{"compound": "Fe2Pt3Ni3", "space_group": "Pmm2", "system": "+0.8% biaxial strain in the (001) plane", "method": "PBE", "average volume per atom [Å3/atom]": 13.3}
{"compound": "Bi2O3", "space_group": "P-3m1", "system": "at 3 GPa", "method": "PBE+D4", "average volume per atom [Å3/atom]": 15.3, "measured": "Bi2O3 (P-421c) at ambient pressure: volume 16.88 Å³/atom (diffraction)"}
{"compound": "Zn4HfSiO8", "space_group": "I-4", "method": "r²SCAN", "average volume per atom [Å3/atom]": 12.4}
{"compound": "rhombohedral Sb2Se2Te", "space_group": "#160", "system": "-2% biaxial strain in the (0001) plane", "method": "PET-OMat-S+D3(BJ) (machine-learned potential)", "average volume per atom [Å3/atom]": 27.7, "measured": "unstrained Sb2Se2Te (R3m): volume 28.79 Å³/atom (diffraction)"}
{"compound": "tetragonal Pb2ZrTiO6", "space_group": "#123", "method": "PBEsol", "average volume per atom [Å3/atom]": 13.1}
{"compound": "orthorhombic Pt5NiGe3Si", "space_group": "#38", "method": "PBEsol", "average volume per atom [Å3/atom]": 15.2}
{"compound": "orthorhombic Cd2MgZnS2Se2", "space_group": "#42", "method": "PBE", "average volume per atom [Å3/atom]": 25.5}
{"compound": "L12 NiPt3", "space_group": "Pm-3m", "method": "r²SCAN", "average volume per atom [Å3/atom]": 14.3}
{"compound": "cubic ScBa2BiO6", "space_group": "#225", "system": "P4/mmm order with 100% unlike pairs", "method": "r²SCAN", "average volume per atom [Å3/atom]": 14.8}
{"compound": "orthorhombic NaLaZr2O6", "space_group": "#44", "system": "+2.4% biaxial strain in the (001) plane", "method": "PBEsol", "average volume per atom [Å3/atom]": 13.7}
{"compound": "cubic BaSr3", "space_group": "#225", "method": "PBE+SOC", "average volume per atom [Å3/atom]": 56.3}
{"compound": "Al2PAs", "space_group": "R3m", "method": "PET-MAD-S 1.6 (machine-learned potential)", "average volume per atom [Å3/atom]": 21.7}
{"compound": "2H-AgGaO2", "space_group": "P63/mmc", "system": "-1.2% biaxial strain in the (0001) plane", "method": "PBE", "average volume per atom [Å3/atom]": 12.3, "measured": "unstrained AgGaO2 (Pna21): volume 13.59 Å³/atom (293 K, diffraction)"}
{"compound": "trigonal Zr2SSe3", "space_group": "#156", "method": "LDA", "average volume per atom [Å3/atom]": 23.1}
{"compound": "epsilon-FeSi", "space_group": "P213", "system": "at 16 GPa", "method": "PBEsol", "average volume per atom [Å3/atom]": 10.2}
{"compound": "tetragonal CrMnS2", "space_group": "#123", "method": "PBE", "average volume per atom [Å3/atom]": 16.3}